Calculated properties

We ran DFT-PBEsol on SnSiO4 in Pmn21 and found that its calculated bandgap energy is 1.98 eV. When a 2D sheet of CdCl2 in #166 (2 monolayers) is calculated with rVV10, the calculated bandgap energy is 3.44 eV. In the lab, bulk CdCl2 (R-3m) shows a band gap of 6.4 eV (single crystal, near-normal-incidence reflectance). We ran DFT-PBE on PtCuO2 (110) in #53 (9.9-Å-thick slab) and found that its calculated bandgap energy is 0.00 eV. We ran PBE+D3 on BaHCl in P4/nmm and found that its calculated bandgap energy is 3.47 eV. We ran HSE06@PBE on Al2PSb in P3m1 and found that its calculated bandgap energy is 0.89 eV. When a (110)-oriented film of W (~11 Å thick, outermost W replaced by Nb) is calculated with DFT-PBEsol, the calculated bandgap energy is 0.00 eV. We ran DFT-PBE on In2GaAl2Sb5 (11-20) in #160 (4.5-Å-thick slab) and found that its calculated bandgap energy is 1.17 eV. When Mg5S3Te2 (100) in #119 (6.4-Å-thick slab) is calculated with DFT-HSE06, the calculated bandgap energy is 2.75 eV. When a 2D sheet of Hf2ZrSeS5 is calculated with DFT-PBEsol, the calculated bandgap energy is 0.83 eV. We ran HSE06@PBE on the (001) surface of LiAlO2 in P41212 (7.9 Å film) and found that its calculated bandgap energy is 5.40 eV. When α-Ta2C (10-10) (13.4-Å-thick slab) is calculated with DFT-PBEsol, the calculated bandgap energy is 0.00 eV. When bulk Ta2C (P-3m1) is measured, the band gap is 0 eV (a metal, no gap). We ran r2SCAN+rVV10 on ZrMoIr2Si2 (010) in #26 (21.7-Å-thick slab) and found that its calculated bandgap energy is 0.00 eV. We ran HSE06@PBE on Cs3HBr2 (11-20) in #187 (4.9-Å-thick slab) and found that its calculated bandgap energy is 3.57 eV. When Al2In6Sb7As in #8 is calculated with DFT-PBEsol (remark: doubtful: the gap is so narrow that the bands may be crossed or inverted), the calculated bandgap energy is 0.04 eV. We ran DFT-HSE06 on the (11-20) surface of Al2PAs in P3m1 (7.9 Å film) and found that its calculated bandgap energy is 2.51 eV. When SnTe2 (001) in #205 (3.7-Å-thick slab) is calculated with DFT-PBEsol, the calculated bandgap energy is 0.00 eV.